PBEsol, quasi-harmonic to first order run on Lu2O2(SO4) (C2/c, monoclinic) finished: average linear thermal expansion coefficient at 300 K (PBEsol) = 12.1 ppm/K, mean linear CTE (300–1000 K, PBEsol) = 13.4 ppm/K, GGA-PBEsol mean Grüneisen coefficient at 300 K = 1.85, PBEsol thermal pressure coefficient at 300 K = 4.85 MPa/K
a Pourbaix diagram (r2SCAN, with tabulated energies of ions and oxides) run on AgGaTe2 (I-42d, tetragonal) finished: maximum percentage of non-O, non-H atoms lost to dissolution or gas evolution at pH 7 from −0.7 to 0.7 V = 50 %, PBR based on oxygen-containing solid products at the largest decomposition driving force (pH 7, −0.7 to 0.7 V) = 0.4, maximum aqueous decomposition free energy ΔG_pbx between −0.7 and 0.7 V at pH 7 = 0.97 eV atom⁻¹
r2SCAN+rVV10 run on RhAsTe (Pca2_1, orthorhombic) finished: net spin moment = 0.0 μ_B/atom
PBEsol against the same mixture run on Co2O2(SO4)·2H2O (I-4, tetragonal), compare: mixture finished: PBEsol energy relative to the mixture of competing phases = 8 meV per atom
DFT (PBE) run on boron carbide (B13C2) finished: net spin moment = 0.0 μ_B/atom
DFT (PBE) run on LiHfPd2Sb2 (I-42d, tetragonal) finished: enthalpy of formation = -0.7 eV atom⁻¹
r2SCAN meta-GGA run on Li2BeSiO4 (Pmn21) finished: incompressibility = 119 GPa
DFT (PBE) run on cotunnite-type CaH2 finished: net spin moment = 0.0 μ_B/atom
r2SCAN+U run on TiVF6 (P2_1/c, monoclinic) finished: computed E_gap = 0.7 eV
the learned potential PET-MAD, at its own relaxed structure and not DFT's run on CuGaF5 (C2/m, monoclinic) finished: volume after relaxation with a machine learning potential = 12.19 Å^3/atom, MLIP formation energy (MLIP-relaxed structures) = -2.363 eV atom⁻¹, formation energy with respect to competing phases, with relaxations and energies from the same ML interatomic potential = 28 meV per atom
r2SCAN meta-GGA run on Tl2Pb3Se4 (P-3m1) finished: net spin moment = 0.0 μ_B/atom
r2SCAN+U run on SrFe2O4 (Ima2, orthorhombic) finished: atomic volume = 14 Å^3/atom [experimental value: SrFe2O4 (P21/c): volume 14.32 Å³/atom (diffraction)]
r2SCAN+rVV10 run on LaAuCdAs2 (P3m1, trigonal) finished: calculated density = 8.23 g/cc, energy above the convex hull of competing phases = 20 meV per atom, energy of cohesion = 3.92 eV atom⁻¹
r2SCAN+U run on CuMnF6 (P-1, triclinic) finished: atomic volume = 11 Å^3/atom
PBE0 run on Cs2PbZnF6 (P4mm) finished: enthalpy of formation = -2.6 eV atom⁻¹
DFT (PBE) run on CeIr2GaSi (P4/nmm, tetragonal) finished: calculated density = 11.61 g/cc, energy of cohesion = 6.17 eV atom⁻¹, electronic DOS g(E_F) = 1.26 per eV per atom